Calculated properties

Within vdW-DF2, PbSnO3 in Pca21 (remark: doubtful: it includes the strain energy of another functional's geometry) is found to have an energy of formation of -1.36 eV per atom.
Within B3LYP, zincblende CdTe (-1% uniaxial strain along [111]) is found to have a theoretical smallest direct gap of 1.872 eV. When unstrained CdTe (cubic, F-43m) is measured, the band gap is 1.45 eV.
Within revPBE, RuB2 in Pmmn is found to have a density of states within about 0.2 eV of the Fermi level of 0.209 states/eV per atom.
HfN in Fm-3m (on the lattice of NbN) was studied in DFT-PBE (remark: doubtful), where its mean Fermi velocity equals 11.44 10⁵ m/s.
Mn2Fe2PdNi3 in P4mm (+0.75% uniaxial strain along [001]) was studied in DFT-PBEsol, where its volume equals 11.9 Å³ per atom.
Within PBE+U, WVO3F2 in Cmcm is found to have a net moment of 0.43 μB per atom.
Within SevenNet-l3i5 (machine-learned potential), SrHfO3 in Imma is found to have a volume of 13.9 Å³ per atom.
In2CuCl3 in P-3m1 was studied in PET-OMat-S (machine-learned potential) (remark: doubtful: it relaxed to a cell whose proportions differ from the given one's by over 8%), where its volume equals 25.5 Å³ per atom.
La2NiO4 in I4/mmm was studied in DFT-PBEsol, where its net moment equals 0.15 μB per atom.
Cu2Cd2N in P4/mmm was studied in DFT-PBE, where its volume equals 16.2 Å³ per atom.
Within DFT-PBEsol, NiCu2Ti in F-43m (on the lattice of AgCu2Ti) is found to have a density of states within about 0.2 eV of the Fermi level of 0.990 states/eV per atom, a mean Fermi velocity of 3.055 10⁵ m/s and a largest spin moment on one atom of 0.000 μB.
Mo3ReS5Se3 in Pm (-1.5% biaxial strain in the (001) plane) was studied in optB86b-vdW (remark: doubtful: the cell may not be fully relaxed), where its density of states within about 0.4 eV of the Fermi level equals 0.257 states/eV per atom.
Within PBE+D3, Ga2NP in P3m1 is found to have a density of states within about 0.2 eV of the Fermi level of 0.083 states/eV per atom.
Within DFT-PBEsol, Ni2GeSi in Pmm2 is found to have an energy of formation of -0.40 eV per atom.
LaSc2S4Cl in P4/mmm was studied in DFT-PBE, where its lowest optical phonon at the zone centre (negative if imaginary) equals 40.34 cm⁻¹.
Within DFT-PBEsol, In2GaSb3 in Imm2 (remark: without LO-TO splitting) is found to have a top optical phonon of 204 cm⁻¹.
Co in Fm-3m was studied in PW91, where its density of states within about 0.2 eV of the Fermi level equals 1.182 states/eV per atom, its mean Fermi velocity equals 3.729 10⁵ m/s, its spin polarisation near the Fermi level equals -74.04 % and its largest spin moment on one atom equals 1.698 μB. As measured, Co (cubic close-packed (fcc), nanocrystalline, Fm-3m) has an ordered moment of 1.8 μB (film, 21.6 nm, for Co, 300 K, SQUID magnetometry).
Ru3HgC in Pm-3m (-3% uniaxial strain along [110], other dimensions held) was studied in DFT-r2SCAN, where its density of states within about 0.2 eV of the Fermi level equals 0.624 states/eV per atom.
A sheet of GaS was studied in DFT-HSE06, where its theoretical smallest direct gap equals 3.444 eV.
Within GW (G0W0 from PBE), ScInS3 in P3m1 is found to have a theoretical band gap of 2.63 eV.
NbWV2O8 in Cmm2 (spins ferromagnetic) was studied in DFT-r2SCAN, where its density of states within about 0.4 eV of the Fermi level equals 0.272 states/eV per atom, its spin polarisation near the Fermi level equals 29.35 % and its largest spin moment on one atom equals 1.682 μB.
Within HSE06@PBE, GeSi2O6 in C2 (+0.5% biaxial strain in the (100) plane) is found to have a theoretical smallest direct gap of 6.472 eV.
InBP2 in P-4m2 was studied in PET-MAD-S 1.6 (machine-learned potential), where its energy of formation equals -0.08 eV per atom.
TiNiSi2 in P4/mmm (+3% uniaxial strain along [001], other dimensions held) was studied in TPSS, where its density of states within about 0.2 eV of the Fermi level equals 0.493 states/eV per atom.
Al2PSb in R3m was studied in DFT-PBE, where its volume equals 25.3 Å³ per atom.
Within MACE-MPA-0 (machine-learned potential), PbGeSi2O8 in P3m1 is found to have a volume of 21.3 Å³ per atom.
Within PBE+D3(BJ), In2Ga2SSe3 in P3m1 is found to have a theoretical band gap of 0.58 eV.
Within MACE-MPA-0 (machine-learned potential), Y2OTe2 in P-6m2 is found to have a bulk modulus of 50 GPa.
V6As5P in P-62m (at 6 GPa) was studied in DFT-PBEsol, where its volume equals 13.8 Å³ per atom.
spinel Ni2GeO4 (+1.6% biaxial strain in the (001) plane) was studied in DFT-PBE, where its net moment equals 0.57 μB per atom.
HfZrO4 in Pc (at 2.5 GPa) was studied in DFT-PBEsol, where its lattice constant a equals 5.076 Å, its lattice constant b equals 5.194 Å, its lattice constant c equals 5.226 Å, its density equals 8.152 g/cm³, its mean distance to the nearest neighbour equals 2.071 Å and its change in volume equals -1.489 %.
A freestanding sheet of Sc2Te3 was studied in PET-MAD-S 1.6 (machine-learned potential), where its mean in-plane Young's modulus of the sheet equals 71.23 N/m.